DFT results

Ag5Cu3 (space group I4mm) by hybrid DFT (HSE06) → lowest optical phonon at the zone centre (negative if imaginary) 83.04 cm⁻¹
wurtzite-stannite Cu2ZnGeSe4, lattice fixed to that of Cu2ZnSiSe4 by hybrid DFT (HSE06) → onset of strong absorption (10 per μm) 2.211 eV, reflectance at 589 nm 27.55 %, refractive index at 589 nm 3.148, extinction coefficient at 589 nm 0.417, refractive index at 193 nm 2.545, extinction coefficient at 193 nm 1.591
MoPt2-type VNi2, (001)-plane biaxial strain: +2.4% by DFT-PBEsol → volume 11.3 Å³/atom [measured: unstrained VNi2 (Immm): volume = 11.57 Å³/atom (diffraction)]
Ca2ScTaO6 (space group Fm-3m) by hybrid DFT (HSE06) → formation energy -3.23 eV/atom
Hg2SnS2Te (space group I4/mmm), at 1.5 GPa by DFT (r2SCAN) → volume 24.4 Å³/atom
γ′-Co4N, uniaxial strain ε = -2% along [001] by DFT-PBEsol → theoretical band gap 0.00 eV
Ti8SnGeN4O2 (space group Imm2), -3.6% equibiaxial strain in (001), other strain components zero by r²SCAN+D3(BJ) → density of states within about 0.4 eV of the Fermi level 0.463 states/eV per atom
Mg4Pd3Cu (space group Cmmm) by DFT (LDA) (remark: doubtful: it includes the strain energy of another functional's geometry) → formation energy -0.56 eV/atom
MgTa2O6 (space group Cmmm) by hybrid DFT (HSE06) → theoretical band gap 4.02 eV [measured: MgTa2O6 (P42/mnm): band gap = 4.28 eV (absorption edge in optical transmission)]
W (space group Fd-3m), (001)-plane biaxial strain: +2.25% by DFT (r2SCAN) → volume 16.8 Å³/atom [measured: unstrained W (Im-3m): volume = 15.85 Å³/atom (diffraction)]
LaTiFe2Ge2 (space group P-3m1) by hybrid DFT (HSE06) → theoretical band gap 0.00 eV
In5GaAlN7 (space group R3m) by DFT (r2SCAN) → electron effective mass 0.13 m_e
CdPd5Zn2 (space group I4/mmm) by DFT-PBEsol (remark: doubtful) → density of states within about 0.2 eV of the Fermi level 0.331 states/eV per atom
SrAl2P2 (space group P63/mmc) by hybrid DFT (HSE06) → theoretical band gap 0.68 eV
Ta3N5 (space group Cmcm) by PBE0 (remark: doubtful: the step to a band edge, which was taken from another method's bands, may not hold here) → theoretical band gap 2.89 eV
Hf5Sc2N3 (space group R-3m) by DFT-PBEsol → density of states within about 0.2 eV of the Fermi level 0.794 states/eV per atom
Zn2SnGeAs4 (space group Ama2) by DFT-PBEsol → theoretical band gap 0.00 eV
Cu2NiSnO4 (space group P2/m), parallel spins by hybrid DFT (HSE06) → largest spin moment on one atom 1.702 μB
Ni4CuAl3 (space group P4/mmm), on the lattice of Ni4AuAl3 by MS-B86bl → density of states within about 0.2 eV of the Fermi level 0.567 states/eV per atom
Sr2CoVO6 (space group Fm-3m) by DFT (LDA) → volume 10.3 Å³/atom
Cd3Sn3S4Se2 (space group C2/m) by Hartree-Fock → theoretical band gap 5.16 eV
LaIn2BiSe4 (space group P2/m), (010)-plane biaxial strain: -2.4% by MACE-MPA-0 (machine-learned potential) → volume 30.6 Å³/atom
Cu7Fe (space group Fm-3m) by LDA (VWN) (remark: not the ground state) → theoretical band gap 0.00 eV
Rb2MnBr4 (space group I4/mmm) by hybrid DFT (HSE06) (remark: not the ground state) → elastic constant C44 5.16 GPa, largest spin moment on one atom 4.678 μB, Poisson's ratio (Hill average) 0.304, longitudinal speed of sound in a polycrystal 2.744 km/s, transverse speed of sound in a polycrystal 1.456 km/s, elastic Debye temperature 147.4 K